Q: What does MS2 give for hexagonal ZrN in #194?
A: The calculated electronic band gap is 0.00 eV.
In the lab, ZrN (Fm-3m) shows a band gap of 0 eV (a metal, no gap).

Task: estimate the HSE06 hybrid DFT result for monoclinic Sn2S3Se in #11.
Answer: calculated electronic band gap 1.53 eV

Q: What does HSE06@PBE give for monoclinic Al3B5N8 in #8?
A: The calculated electronic band gap is 4.68 eV.

Q: What does revPBE give for cubic ZrC in #216 (on the lattice of SnC)?
A: The calculated electronic band gap is 0.48 eV.

Task: estimate the PBEsol0 result for Ga5P2As2Sb in I-4m2.
Answer: calculated electronic band gap 1.93 eV

Task: estimate the HSE06 hybrid DFT result for cubic BAs in F-43m.
Answer: calculated electronic band gap 1.91 eV
In the lab, it shows a band gap of 1.82 eV (cubic (zinc blende), single crystal, 300 K, UV-visible absorption).

Task: estimate the HSE06@PBE result for Sn6SiO8 in P63mc (+1% uniaxial strain along [0001]).
Answer: calculated electronic band gap 2.57 eV

Q: What does WC give for orthorhombic Sc4InN5 in #71 (+3% biaxial strain in the (001) plane)?
A: The calculated electronic band gap is 0.48 eV.